Computed values

| crystal | symmetry | system | method | remark | result | lab value |
|---|---|---|---|---|---|---|
| ordered In0.2Al0.8P0.2As0.8 | R3m | -0.75% strain applied along the [0001] axis | OFR2 | - | volume 23.1 A^3/atom | - |
| Ca2LaS3 | P-3m1 | - | PET-OMat-S (machine-learned potential) | - | lowest zone-centre optic mode frequency (negative when imaginary) 101.3 cm-1 | - |
| LaPd2Ga3 intermetallic | P6/mmm | - | r2SCAN | - | bulk resistivity at room temperature 18.7 μΩ cm | - |
| AgCu8 intermetallic | I4/mmm | under biaxial strain of +0.8% in the (001) plane | r2SCAN | - | E_strained − E_unstrained 0.397 meV per atom; mean in-plane stress σ∥ (positive = tensile) 0.909 GPa | - |
| CsRb2MnO4 | I-4 | on the lattice of CsRb2ReO4 | PBEsol | without LO-TO splitting | highest optical phonon frequency at Γ 790 cm-1 | - |
| ThOHCl | R-3m | - | r2SCAN+D4 | - | volume 16.9 A^3/atom | - |
| scandium monotelluride | P6_3/mmc | - | LDA | - | volume 23.5 A^3/atom | volume = 24.71 Å³/atom (293 K, diffraction) |
| BiIn2SbTe6 | Pm | - | rVV10 | - | volume 33.9 A^3/atom | - |